We ran hybrid DFT (HSE06) on Ba2CuO3 in Immm and found that its calculated band-gap energy is 0.00 eV.
When Zr4Zn3In in P4/mmm is calculated with DFT (PBEsol), the volume is 18.7 Å³ per atom.
We ran hybrid DFT (HSE06) on Na2PbI4 in Cmmm (biaxially strained by +1.2% in the (001) plane) and found that its calculated band-gap energy is 3.68 eV.
We ran SevenNet-0 (machine-learned potential) on W6AlSi in Pm-3 and found that its heat of formation is -0.19 eV per atom.
We ran MACE-MPA-0 (machine-learned potential) on NbNiCuAl in F-43m (at the lattice parameters of ZrNiCuAl) (remark: without LO-TO splitting) and found that its maximum zone-center phonon frequency (no LO-TO splitting) is 243 cm⁻¹.
When MgAl2GeN4 in I-42m is calculated with DFT (PBEsol), the static dielectric constant κ is 8.7.
When GaAlB2Sb4 in Pmm2 (+3% biaxial strain in the (001) plane, other dimensions held) is calculated with PBE0+SOC, the calculated smallest direct gap is 0.910 eV, the energy difference ΔE with respect to the unstrained lattice is 20.95 meV/atom and the average in-plane normal stress (+ tensile, − compressive) is 4.537 GPa.
We ran PET-OMat-S (machine-learned potential) on Sc4PAsBiSb in P2/m and found that its modulus of rigidity (Hill average) is 36.20 GPa, its polycrystalline Young's modulus (Hill) is 93.28 GPa, its maximum zone-centre vibrational frequency of the computational cell is 288.0 cm⁻¹, its alloy formation enthalpy from the P2/m parent compounds Sc4PAsSb2 and Sc4PAsBi2 is -1.277 meV/atom, its Poisson's ratio from the Hill-averaged bulk and shear moduli is 0.288 and its longitudinal wave speed c_L in a polycrystal is 4.659 km/s.
When Cs2AlGaF8 in I4/mmm is calculated with r2SCAN+D4, the electron band mass is 0.56 m0.
We ran hybrid DFT (HSE06) on Fe2Co2PtNi in P4/mmm and found that its density of states within about 0.2 eV of the Fermi energy is 0.284 states/eV per atom, its electron spin polarization in an energy window around E_F is -22.28 %, its modulus of rigidity (Hill average) is 90.09 GPa, its polycrystalline Young's modulus (Hill) is 231.5 GPa, its c11 is 252.3 GPa and its c12 is 129.2 GPa.
We ran HSE06+D3 on SiSSe in Ima2 (at 6 GPa) and found that its calculated band-gap energy is 2.64 eV.
We ran HSE06+D3(BJ) on Hf2H4SeS3 in Cm and found that its heat of formation is -1.04 eV per atom.
When Pb2Ge2STe3 in R3m is calculated with TASK, the hole effective mass (harmonic mean over directions) is 0.678 m0.
When Ba2H3Br in P-3m1 is calculated with r2SCAN+D3(BJ), the static dielectric constant κ is 10.1.
We ran HSEsol on HfNbC2 in R-3m (+3% biaxial strain in (11-20), no Poisson relaxation) (remark: doubtful: the average over energy may be far from the value at the Fermi level itself, and can even change the other way) and found that its density of states within about 0.2 eV of the Fermi energy is 0.291 states/eV per atom.
We ran HLE17 on 1T-hafnium(IV) selenide in P-3m1 (uniaxial strain ε = -0.8% along [11-20]) and found that its calculated smallest direct gap is 1.538 eV. Measurements on unstrained HfSe2 (1T, P-3m1) find a smallest direct gap of 2.02 eV (reflectivity).